formula	symmetry	system	functional	remark	result	measured
L10 FeNi	P4/mmm	-	GGA-PBEsol	-	volume 10.8 Å³/atom	volume = 11.49 Å³/atom (diffraction)
intermetallic Ti₈Nb	I4/mmm	(110) surface plane, 12.3 Å thick layer	r²SCAN	-	density of states within about 0.2 eV of the Fermi level 1.854 states/eV per atom	-
ramsdellite TiO2	Pnma	Li substituting for Ti, 1 in 8	r2SCAN+rVV10	doubtful	calculated widest gap near the Fermi level 1.172 eV	TiO2 (TiO2(B)): band gap = 3.0 eV (n-type)
In4AgAu7Bi2Sb2	Cm	-	GGA-PBEsol	-	density of states within about 0.4 eV of the Fermi level 0.383 states/eV per atom	-
V8W5	R-3m	neutral W vacancy (15-fold site), 52-atom cell	GGA-PBEsol	-	density of states within about 0.4 eV of the Fermi level 1.009 states/eV per atom	-
Mo₄Ge₃Si₅	P4mm	-	HSEsol	-	density of states within about 0.4 eV of the Fermi level 0.076 states/eV per atom	-
Ba2Cu4Zn5	C2/m	(001) surface, 18.7 Å film	HSE06	-	density of states within about 0.2 eV of the Fermi level 0.409 states/eV per atom	-
WO3	P212121	F substituting for O (site 3 of 3), 1 in 24	r²SCAN	doubtful	substitution energy -0.97 eV	-
LaAgCu	C2/m	-	GGA-PBEsol	-	density of states within about 0.2 eV of the Fermi level 0.699 states/eV per atom; shear modulus (Hill average) 16.89 GPa; Young's modulus (Hill average) 47.10 GPa; Poisson's ratio (Hill average) 0.394; longitudinal speed of sound in a polycrystal 3.442 km/s; transverse speed of sound in a polycrystal 1.439 km/s	-
W₂S₂SeTe	Cm	-	PET-OMat-S+D3(BJ) (machine-learned potential)	without LO-TO splitting	highest zone-center phonon 413 cm-1	-
Rb₂PdCl₃I	Amm2	neutral vacancy on the Cl sublattice (V_Cl) (site 1 of 2), 28-atom supercell, referenced to the pure elements	HSE06	doubtful: it includes the strain energy of another functional's geometry	formation energy 2.23 eV	-
intermetallic Sc₂LiGa₂	P4/mbm	-	GGA-PBEsol	-	density of states within about 0.4 eV of the Fermi level 0.730 states/eV per atom	-
radium zirconium tin oxide Ra₂ZrSnO₆	Fm3̄m	substitutional K impurity at the Ra site (K_Ra), 1 of 8 replaced	RS-DDH	doubtful	net spin moment of the cell 1 μB	-
NpPd2Ge2	I4/mmm	(100) surface, 4.1 Å film	GGA-PBEsol	-	surface energy 1.41 J/m2	-
titanium vanadium antimonide TiV₂Sb	P4₂/mmc	neutral vacancy on the vanadium sublattice (v_V), 32-atom supercell, referenced to the pure elements	HSE06	doubtful: it includes the strain energy of another functional's geometry	formation energy 2.05 eV	-
intermetallic Zr₃RhNi₂Ga₃	P6̄2m	(101̄0) surface plane, 17.9 Å thick layer	r²SCAN	-	mean distance to the nearest neighbour 2.580 Å; distance between the film's outermost nuclei 16.59 Å; shortest distance between two atoms 2.493 Å	-
gadolinium palladium antimonide GdPdSb	P6₃mc	(101̄0) surface plane, 3.9 Å thick layer	HSE06	-	magnetic moment 2.40 μB/atom	-
magnesium zirconium arsenide MgZr₂As₂	P4/mbm	substitutional Sc impurity at the Zr site (Sc_Zr), 1 of 12 replaced	SevenNet-l3i5 (machine-learned potential)	-	substitution energy -0.29 eV	-
intermetallic Co₄Pd₈NiPt₃	R3m	-	PET-OMat-S (machine-learned potential)	-	bulk modulus 177 GPa	-
Y₄Au₆SiGe	Fmm2	-	r²SCAN	-	density 10.76 g/cm³; mean distance to the nearest neighbour 2.725 Å; lattice constant a 7.115 Å; lattice constant b 8.872 Å; lattice constant c 16.02 Å; mean distance from Ge to its 3 nearest neighbours 2.573 Å	-
In₅AlN₄As₂	P3m1	substitutional Pb impurity at the In site (Pb_In) (site 1 of 5), 1 of 15 replaced	r²SCAN	-	substitution energy 0.93 eV	-
intermetallic Ni₃Fe₃Cu₂	Cmmm	-	GGA-PBEsol	-	density 8.905 g/cm³; mean distance to the nearest neighbour 2.457 Å; lattice constant a 6.880 Å; lattice constant b 7.249 Å; lattice constant c 3.520 Å; mean distance from Cu to its 12 nearest neighbours 2.495 Å	-
ZrS₂IBr	P1̄	two-dimensional structure, 1L nanosheet	rev-vdW-DF2	-	cleavage energy 0.22 J/m2	-
Pd5Sn	C2/m	(010) surface, 8.0 Å film	rev-vdW-DF2	-	work function 4.96 eV	-
intermetallic Pd₂Au₃In₈	Cmmm	(100) surface plane, 9.2 Å thick layer	PET-OMat-S (machine-learned potential)	-	surface energy 0.43 J/m2	-
In₈N₃As₅	Pmm2	substitutional Se impurity at the As site (Se_As) (site 1 of 3), 1 of 10 replaced	LDA	doubtful: it includes the strain energy of another functional's geometry	substitution energy -0.78 eV	-
indium rhodium fluoride InRhF₆	R3̄	substitutional Ru impurity at the Rh site (Ru_Rh), 1 of 4 replaced	B1WC	-	calculated widest gap near the Fermi level 2.302 eV; calculated gap between filled and empty levels 2.302 eV; net spin moment of the cell 1 μB; largest spin moment on one atom 0.878 μB	-
Cu₂HgSnSe₂Te₂	C2	substitutional S impurity at the Se site (S_Se), 1 of 8 replaced	HSE06	-	density of states within about 0.4 eV of the Fermi level 0.037 states/eV per atom	-
scandium chromium sulfide ScCrS₃	R3̄	neutral antisite Sc on the Cr sublattice (Sc_Cr), simulation box of 30 atoms	DSH	-	calculated widest gap near the Fermi level 1.992 eV; calculated gap between filled and empty levels 1.992 eV; net spin moment of the cell 15 μB; largest spin moment on one atom 3.151 μB	-
Cd₄Zn₂Se₅Te	P3m1	substitutional Sb impurity at the Se site (Sb_Se) (site 2 of 5), 1 of 15 replaced	CAM-B3LYP	doubtful	calculated widest gap near the Fermi level 0.910 eV; net spin moment of the cell 0.000 μB; largest spin moment on one atom 0.138 μB	-
W3GaAl3Ge2	C2	(001) surface, 13.3 Å film	HSE06	-	calculated band gap 0.00 eV	-
SnGe₅Se₃Te₂S	Cm	-	GGA-PBEsol	-	volume 23.6 Å³/atom	-